First-principles data

purple plague (AuAl2) in Fm-3m, +2% uniaxial strain along [110] by HSE06 → calculated band gap 0.00 eV; vs measured: unstrained AuAl2 (Fm-3m): band gap = 0 eV (a metal, no gap)
CoOs₄Hf₅ in #123, +1.5% (001) biaxial strain by HSEsol → calculated band gap 0.00 eV
sphalerite ZnSe, R3m symmetry prior to optimization by r2SCAN-L → energy relative to the rocksalt structure -307.9 meV/atom
Mo₂TaSe₂Te₄ in #156 by HSE06 (remark: doubtful: it includes the strain energy of another functional's geometry) → energy of formation -0.53 eV/atom
InHg₂AgSc₄ in #166 by SOGGA → energy of formation -0.47 eV/atom
MgGeO₃ ilmenite, ε_[11̄00] = -1%, uniaxial by DD-RSH-CAM → calculated smallest direct gap 7.943 eV; vs measured: unstrained MgGeO3 (Pbca): optical gap = 5.68 eV (polycrystal, 295 K, diffuse reflectance)
C10H18Br2N4S2Sn in P-1, at 1.5 GPa by r2SCAN+D3(BJ) → volume 10.2 Å³/atom; vs measured: C10H18Br2N4S2Sn (P-1) at ambient pressure: volume = 11.75 Å³/atom (293 K, diffraction)
Mg2Sc2Pt3 in R-3m by LDA (remark: doubtful: it includes the strain energy of another functional's geometry) → energy of formation -0.98 eV/atom
IrCoRhV in #47, +0.8% (001) biaxial strain by r2SCAN → longest distance from Co to its first shell of neighbours 2.656 Å, strain normal to the (001) plane -0.663 %
SnZr₄S₁₀ in #12 by SCAN+rVV10 → hole mass (harmonic mean over directions) 0.850 m_e
C₂₈H₃₀O₂S₂ in #2 by rVV10 (remark: without LO-TO splitting) → top optical phonon 3110 cm-1
SnIn₂ZnSb₄ in #25 by SOGGA → volume 32.5 Å³/atom